Computed values

Q: What does r2SCAN+rVV10 give for Pa3PbB in No. 221 (remark: the magnetic order is undecided)?
A: The largest atomic magnetic moment is 0.16 μB, the saturation magnetization is 0.07 T, the absolute DOS spin polarization at E_F is 45 % and the min(E_non-FM) − E_FM is 3 meV per magnetic atom.

Q: What does r2SCAN give for U2CoSb4 in P-4m2?
A: The largest atomic magnetic moment is 2.32 μB, the saturation magnetization is 0.00 T and the absolute DOS spin polarization at E_F is 0.0 %.
As measured, UCo0.5Sb2 (alloy, P4/nmm) has a saturation moment per atom of 0.3171 μB (1.9 K, spontaneous magnetization along the easy axis).

Task: estimate the r2SCAN result for Ba2CuNiN2 in No. 14.
Answer: largest atomic magnetic moment 0.68 μB, saturation magnetization 0.09 T, absolute DOS spin polarization at E_F 97 % and min(E_non-FM) − E_FM 6 meV per magnetic atom

Task: estimate the r2SCAN+rVV10 result for CrB-type LaGa in No. 63 (remark: the magnetic order is undecided).
Answer: largest atomic magnetic moment 0.04 μB, saturation magnetization 0.02 T, absolute DOS spin polarization at E_F 47 % and min(E_non-FM) − E_FM 0.9 meV per magnetic atom

Task: estimate the PBE result for AcTe in Pm-3m.
Answer: largest atomic magnetic moment 0.13 μB, saturation magnetization 0.05 T, absolute DOS spin polarization at E_F 2 % and min(E_non-FM) − E_FM 9 meV per magnetic atom

Q: What does r2SCAN give for GdRu2P2 in I4/mmm?
A: The largest atomic magnetic moment is 7.07 μB, the saturation magnetization is 0.00 T, the absolute DOS spin polarization at E_F is 0.0 % and the min(E_non-FM) − E_FM is -19 meV per magnetic atom.

Q: What does r2SCAN give for ScIr3B2 in No. 191 (remark: the magnetic order is undecided)?
A: The largest atomic magnetic moment is 0.26 μB, the saturation magnetization is 0.05 T, the absolute DOS spin polarization at E_F is 25 % and the min(E_non-FM) − E_FM is -1 meV per magnetic atom.

Task: estimate the r2SCAN result for UScSi in No. 129 (remark: the magnetic order is undecided).
Answer: largest atomic magnetic moment 0.84 μB, saturation magnetization 0.00 T, absolute DOS spin polarization at E_F 0.0 % and min(E_non-FM) − E_FM -2.2 meV per magnetic atom